Computed values

MACE-MPA-0 (machine-learned potential) gives rhombohedral zinc metasilicate (space group R3c) a mean atomic volume of 8.7 Å³/atom. Experiment gives ZnSiO3 (C2/c) a volume of 11.05 Å³/atom (diffraction). MACE-MPA-0 (machine-learned potential) predicts that tetragonal Ti2CoCu2 (space group I4/mmm) has a mean atomic volume of 13.5 Å³/atom. PET-OMat-S (machine-learned potential) gives orthorhombic Pb2CdSSe2 (space group Imm2) a mean atomic volume of 26.9 Å³/atom. DFT-r2SCAN gives trigonal Sr3Fe2PbO9 (space group P-3m1) a mean atomic volume of 12.5 Å³/atom. DFT-PBEsol predicts that tetragonal Hf2WPb (space group P4/mmm) has a mean atomic volume of 20.0 Å³/atom. PET-MAD-S 1.6 (machine-learned potential) gives TiGe2 (space group P6222) a mean atomic volume of 15.8 Å³/atom. When TiGe2 (Fddd) is measured, the volume is 15.97 Å³/atom (diffraction). BEEF-vdW predicts that tetragonal BaZn2Si2 (space group I4/mmm) has a mean atomic volume of 21.0 Å³/atom. MACE-MPA-0 (machine-learned potential) gives tetragonal ZrRu2Si2 (space group I4/mmm) a mean atomic volume of 15.8 Å³/atom.